DFT results

Calculations on defect chalcopyrite manganese gallium selenide with r²SCAN+DMFT at 600 K, paramagnetic yield a largest DMFT instantaneous local moment m_inst along the spin quantisation axis of 4.81 μB, a largest persistent on-site moment along one axis in the paramagnetic DMFT solution of 4.78 μB and a theoretical energy gap of the paramagnetic state from dynamical mean-field theory of 2.13 eV. As measured, it has a band gap of 2.67 eV (defective chalcopyrite, single crystal, 0 K, temperature-dependent optical absorption). With r2SCAN, we obtain for MgIn2O4 in Imma a modulus of rigidity of 59 GPa and a Young's modulus of 156 GPa.